* Ca3Ir (Pnma, no. 62), (011) surface: r2SCAN vacuum work function 2.72 eV
* Sr2CuAl7 (P-4m2): r2SCAN ΔE for the lowest-energy site swap of two unlike atoms -0.52 eV
* Rb2CdSiTe4 (I-42m, no. 121): r2SCAN+rVV10 E_form -0.75 eV atom⁻¹
* Cu2CdSnTe2S2 (Fmm2): the study of doping limits (r2SCAN+rVV10, against HSE06's band edges) n-type dopability limit below the conduction-band minimum (CBM) 0.16 eV, p-type dopability limit above the valence band edge -0.11 eV, min(n-type doping limit below CBM, p-type doping limit above VBM) -0.11 eV
* Ti15WS32 (R-3m, no. 166): r2SCANh average volume per atom 19.5 Å³/atom
* half-Heusler TiPtGe: r2SCAN theoretical density 9.96 g/cm^3, formation energy ΔE_cp relative to the most competing phases -232 meV atom⁻¹, cohesive energy 5.72 eV atom⁻¹
* YScN2 (R-3m, no. 166): HSE06 average volume per atom 12.9 Å³/atom
* YTa3O9 (P21/m, no. 11): LDA elastic shear modulus 92 GPa, Young's modulus of elasticity 231 GPa
* LiCoN (Pnma, no. 62): r2SCAN elastic shear modulus 45 GPa, Young's modulus of elasticity 110 GPa
* K2NiF4-type Sr2VO4: r2SCAN+U incompressibility 131 GPa [experimental value: bulk modulus 135 GPa (powder, Vinet fit)]
* LaMgPd2Al (P4/nmm, no. 129): r2SCAN, harmonic lowest optical phonon frequency ω_opt(Γ) in r2SCAN (< 0 if imaginary) 54 1/cm, ω_max(Γ) (r2SCAN, no LO-TO splitting) 297 1/cm, minimum r2SCAN phonon frequency at cell-doubling zone-boundary points (negative if imaginary) 25 1/cm, max. imag. phonon freq. (r2SCAN, listed as negative, 0 if none) 0 1/cm, phonon cutoff frequency from r2SCAN 300 1/cm, ⟨ω_ph⟩ (r2SCAN) 153 1/cm
* ZrSe3 (P21/m, no. 11): rev-vdW-DF2 theoretical density 5.71 g/cm^3, formation energy ΔE_cp relative to the most competing phases -55 meV atom⁻¹
* YAl31Sb16P16 (C2, no. 5): HSEsol bandgap calculated with spin–orbit coupling (SOC) 1.64 eV, theoretical density 3.59 g/cm^3, formation energy ΔE_cp relative to the most competing phases 65 meV atom⁻¹
* MnPd4 (I4/m, no. 87): r2SCAN max. atomic moment 4.21 Bohr magnetons, saturation magnetic polarisation J_s 0.00 T, absolute value of the spin polarization at E_F 0.00 %, E(lowest non-FM order) − E(FM) -38 meV per magnetic atom
* Fe2GeO5 (P-1, no. 2): r2SCANh max. atomic moment 4.00 Bohr magnetons, saturation magnetic polarisation J_s 0.00 T, E(lowest non-FM order) − E(FM) -45 meV per magnetic atom
* W5Si3-type Cr5Si3, (211) surface, spin polarisation off: PBEsol vacuum work function 4.72 eV